Simulation summary

At the revPBE level, an isolated sheet of Sn$_2$SSe (remark: doubtful: the k-points may have missed a band edge, or a crossing of bands) shows a calculated VBM–CBM gap of 1.1 eV.

At the HSE06@PBE level, the (100) face of In$_2$SeS (Pmn2$_1$, No. 31) (6.1 Å thin film) shows a calculated VBM–CBM gap of 1.3 eV.

At the PW91 level, HfZrSi$_2$ (Pmc2$_1$, No. 26) shows a calculated VBM–CBM gap of 0.0 eV.

In the lab, bulk Sn (I41/amd) shows a band gap of 0 eV (a metal, no gap). At the PBEsol level, the (110) face of β-Sn (I4$_1$/amd, No. 141) (4.2 Å thin film) shows a calculated VBM–CBM gap of 0.0 eV.

Experiment gives bulk Lu (P63/mmc) a band gap of 0 eV (a metal, no gap). According to PBE, the (0001) face of Lu (P6$_3$/mmc, No. 194) (16.4 Å thin film) has a calculated VBM–CBM gap of 0.0 eV.

At the vdW-DF-C09 level, CdPbSSe (R3m, No. 160) shows a calculated VBM–CBM gap of 0.6 eV.

At the LDA level, a sheet of GaS shows a calculated VBM–CBM gap of 2.5 eV.

At the LDA level, NaLiTa$_2$O$_6$ (R3, No. 146) shows a calculated VBM–CBM gap of 4.5 eV.

When bulk Sb (amorphous) is measured, the band gap is 0.1 eV. At the PBE level, the (0001) surface of rhombohedral Sb (R-3m) (11.1 Å film) shows a calculated VBM–CBM gap of 0.0 eV.

According to PBEsol+D3(BJ), InAlPSb (Pm, No. 6) (remark: doubtful: the gap is so narrow that the bands may be crossed or inverted) has a calculated VBM–CBM gap of 0.0 eV.

At the PBE level, the (010) surface of CaCdZn (Ima2) (12.0 Å film) shows a calculated VBM–CBM gap of 0.0 eV.

As measured, bulk GaP (sphalerite, F-43m) has a band gap of 2.24 eV (298 K). At the PBE+D3(BJ) level, the (110) face of 3C-GaP (15.4 Å thin film) shows a calculated VBM–CBM gap of 1.1 eV.